Computed values

r2SCAN+U gives titanic chloride (P2_1/c) a formation energy of -1.72 eV atom⁻¹.
r²SCAN predicts that Sc3TaO7 (C222_1) has a formation energy of -3.56 eV atom⁻¹.
r²SCAN gives NiAu3 (P4/mmm) a shear modulus of elasticity of 33 GPa and a Young's modulus of 93 GPa.
r²SCAN gives ordered Hg0.25Zn0.75GeI4 (Pm) a net magnetic moment μ of 0.00 μB/atom.
r²SCAN predicts that ScTaGe (I4/mmm) has a formation energy of -0.64 eV atom⁻¹.
r²SCAN predicts that Y5Rh4(121) (Pnma) has a surface energy σ of 1.26 J m⁻².
HSE gives K2Sn2O3 (I213) a mean atomic volume of 21.3 Å^3/atom. Experiment gives K2Sn2O3 (R-3m) a volume of 21.28 Å³/atom (diffraction).
r²SCAN gives UHf3C4 (I-43m) (remark: the magnetic order is undecided) a maximum local magnetic moment of 0.20 Bohr magnetons, a saturation magnetisation μ_0M_s of 0.00 T, an unsigned degree of spin polarisation at E_F of 0.00 % and a ferromagnetic stabilization energy relative to the lowest competing magnetic order of -1 meV per magnetic atom.
r²SCAN gives a neutral N vacancy in BaCuN (C2/c) a vacancy-induced change in total magnetic moment of 0.00 Bohr magnetons.
r2SCAN+rVV10 gives a neutral Ag vacancy in Cs2Rb11Ag2P5 (P63/mmc) a vacancy-induced change in total magnetic moment of 1 Bohr magnetons.
optB86b-vdW predicts that ordered Sn0.5Ge0.5Se0.5S0.5 (Pmc2_1) has a formation energy of -0.40 eV atom⁻¹.
r2SCAN+rVV10 predicts that a V_S⁰ center in Sr6Cd2As2S5 (R-3m) (S-rich conditions) has a defect formation energy of 5.36 eV.
r²SCAN gives Ta2Ir8Si (P4/mmm) a shear modulus of elasticity of 179 GPa and a Young's modulus of 452 GPa.
r2SCAN+rVV10 gives CdIn2ZrS6 (I41/amd) a shear modulus of elasticity of 21 GPa and a Young's modulus of 56 GPa.
r2SCAN+rVV10 predicts that cubic barium dichloride (Fm-3m) has a mean atomic volume of 32.3 Å^3/atom. As measured, it has a volume of 32.95 Å³/atom (diffraction).
r²SCAN gives Co2NiAl3 (P-3m1) a formation energy of -0.58 eV atom⁻¹.
r²SCAN predicts that LiCuAl(10-11) (P-3m1) has a surface energy σ of 0.94 J m⁻².
r²SCAN predicts that ordered Ba0.5Sr0.5MgTaN3 (Amm2) has a formation energy of -1.32 eV atom⁻¹.
HSE predicts that BaCeGd11Cu3O24 (P1) has a computed minimum direct band gap of 2.37 eV, a crystallographic density D_x of 7.61 g/cc and an E_hull (compound itself excluded from the hull) of 86 meV/atom.
HSE gives Mg3Sc(AsO4)(SO4)3 (P-4m2) a computed electronic band gap of 6.54 eV.
r2SCANh gives Cd2Zn3I8 (P21/m) a formation energy of -0.68 eV atom⁻¹.
HSE predicts that Cs3(SH)2(SeH) (P-1) has a computed electronic band gap of 3.94 eV.
the study of a defect in DD-RSH-CAM (on r2SCAN+rVV10's structures) predicts that a H_i center in K3TlNbO3F3 (Aem2) has a H_i donor transition level below the CBM, calculated with DD-RSH-CAM of 0.69 eV, a defect acceptor ionization energy E_A − E_V from DD-RSH-CAM of 4.34 eV and a deepest defect level from the nearest band edge (DD-RSH-CAM) of 0.69 eV.
r²SCAN predicts that Mo3Pd25In4 (P4mm) has a net magnetic moment μ of 0.00 μB/atom.